* Ta2Nb3C5 (space group R-3m): PET-OMAD-S (machine-learned potential) bulk elastic modulus 285 GPa
* cinnabar CdTe: PET-MAD-S 1.6 (machine-learned potential) lowest Γ-point phonon frequency excluding acoustic modes (imaginary reported as negative) 26.44 cm^-1
* Co1 Ni1 Si4 (space group #12), -2.4% biaxial strain in the (001) plane, other dimensions held: DFT (PBEsol) nearest-neighbor distance averaged over all atoms 2.257 Å, minimum distance from Ni to its nearest neighbors 2.264 Å, maximum distance from Ni to its first-shell neighbors 2.314 Å
* Ag2 Co1 O4 Sn1 (space group #12), spins alternating (001) planes: DFT (PBE) (remark: doubtful) D(E) averaged from about 0.4 eV below to about 0.4 eV above E_F 0.246 states/eV per atom
* cubic HfO₂ (space group #225): PET-OMat-S (machine-learned potential) longitudinal wave velocity of the polycrystalline aggregate 6.127 km s⁻¹, S-wave velocity of the polycrystalline material 3.294 km s⁻¹, Debye temperature from elastic wave velocities 494.3 K; vs measured: HfO2 (P21/c): Debye temperature = 484 K (polycrystal, from elastic constants, from sonic-resonance elastic moduli)
* wurtzite Si₀.₅Ge₀.₅ (space group #186), -3.6% uniaxial strain along [0001], other dimensions held: GFN1-xTB (tight binding) (remark: without LO-TO splitting) ω_max(Γ) 363 cm^-1; vs measured: Si0.5Ge0.5 (diamond-type random alloy, Fd-3m): highest zone-centre phonon = 490 cm⁻¹ (film, 300 K, Raman scattering)
* O5 Pb1 S2 (space group #14), +3% biaxial strain in the (001) plane: DFT (PBEsol) average volume per atom 16 Å3/atom
* Cu2 Ga1 O4 Sc1 (space group #164): MACE-MPA-0 (machine-learned potential) bulk elastic modulus 131 GPa
* Cl1 Rb1 (space group #221), -1.2% biaxial strain in the (110) plane: DFT (PBEsol) lowest Γ-point phonon frequency excluding acoustic modes (imaginary reported as negative) 99.41 cm^-1, average high-frequency dielectric constant 2.774, long-wavelength refractive index n_∞ averaged over polarisation directions 1.665; vs measured: unstrained Cl1 Rb1 (Fm-3m): refractive index = 1.494 (at 589 nm); unstrained Cl1 Rb1 (NaCl structure, Fm-3m): electronic permittivity = 2.19 (square of refractive index)
* Mn1 Te1 (space group #36): PET-OMat-S (machine-learned potential) (remark: doubtful) average volume per atom 32 Å3/atom; vs measured: Mn1 Te1 (P63/mmc): volume = 25.08 Å³/atom (diffraction)
* VO2 (space group P21/c): DFT (PBE) average volume per atom 9 Å3/atom; vs measured: volume = 9.79 Å³/atom (diffraction)
* O3 Pb1 Ta1 (space group #221): DFT (PBE) lowest Γ-point phonon frequency excluding acoustic modes (imaginary reported as negative) 52.61 cm^-1
* AlIn2N3 (space group P-3m1): DFT (LDA) average volume per atom 11 Å3/atom
* SrSi2 (space group R-3m): DFT (PBEsol) crystallographic density D_x 3.275 g/cm3, nearest-neighbor distance averaged over all atoms 2.698 Å, a-axis length 3.893 Å, lattice parameter c 16.67 Å, mean bond length between the Sr site and its 8 nearest neighbours 3.228 Å; vs measured: SrSi2 (phase not stated): density = 3.35 g/cm³ (cubic)
* O6 Sn1 Sr2 Zr1 (space group #38): MACE-MPA-0 (machine-learned potential) (remark: without LO-TO splitting) ω_max(Γ) 735 cm^-1
* InAlO3 (space group Cm), -2.25% uniaxial strain along [001]: DFT (PBE) maximum distance from Al to its first-shell neighbors 2.065 Å, avg. transverse strain ε_T 0.978 %
* In1 N4 Sb1 Sr2 (space group #12), -0.75% biaxial strain in the (001) plane: DFT (PBE) a-axis length 11.69 Å, b-axis lattice constant 3.432 Å, lattice parameter c 5.993 Å, crystallographic density D_x 6.569 g/cm3, nearest-neighbor distance averaged over all atoms 2.341 Å, minimum distance from In to its nearest neighbors 2.379 Å
* 10H-SiC (space group #156), -1.2% uniaxial strain along [0001]: EDIP (force field) elastic strain energy 1.898 meV/atom, tension-positive uniaxial stress -4.899 GPa
* Co3IrSiGe (space group Pm): DFT (PBE) average volume per atom 12 Å3/atom
* Pt2 Si1 (space group #139): LAK D(E) averaged from about 0.2 eV below to about 0.2 eV above E_F 0.238 states/eV per atom, ⟨v_F⟩ 11.20 10⁵ m/s
* Al2 Ga1 In1 P4 (space group #6): HSE06@PBE calculated minimum direct energy gap 2.248 eV
* B3AlP2Sb2 (space group Amm2): DFT (PBE) lowest Γ-point phonon frequency excluding acoustic modes (imaginary reported as negative) 55.61 cm^-1
* Co1 F6 K1 Mn1 (space group #74): PBE+U a-axis length 7.274 Å, b-axis lattice constant 7.775 Å, lattice parameter c 10.11 Å
* Co1 Mo1 (space group #187): DFT (PBEsol) calculated bandgap 0.0 eV
* Fe1 Mn2 O3 (space group #10), -1.5% biaxial strain in the (001) plane: DFT (PBE) maximum distance from Mn to its first-shell neighbors 2.208 Å, lattice strain perpendicular to the (001) planes 1.404 %
* Mg5ZnO6 (space group C2/m): DFT (PBEsol) calculated minimum direct energy gap 3.811 eV
* NiCo2Te4 (space group Fd-3m): PET-OMat-S (machine-learned potential) longitudinal wave velocity of the polycrystalline aggregate 4.074 km s⁻¹, S-wave velocity of the polycrystalline material 2.012 km s⁻¹, Debye temperature from elastic wave velocities 242.9 K
* InGaAl2N4 (space group Pm), +1.5% uniaxial strain along [100]: DFT (PBEsol) elastic strain energy 2.440 meV/atom, tension-positive uniaxial stress 4.530 GPa
* MoReTe4 (space group P-6m2), at 4.5 GPa: DFT (PBEsol) D(E) averaged from about 0.2 eV below to about 0.2 eV above E_F 0.550 states/eV per atom, maximum local spin moment 0.002 μ_B
* ordered Si₀.₅Sn₀.₅ (space group #186): GFN1-xTB (tight binding) bulk elastic modulus 64 GPa
* AgBiTa4O12 (space group P-1): SevenNet-0 (machine-learned potential) G_VRH 18.79 GPa, Young's modulus (Voigt–Reuss–Hill average) 49.03 GPa
* Au4InSb (space group F-43m), at 2 GPa: SevenNet-0 (machine-learned potential) average volume per atom 21 Å3/atom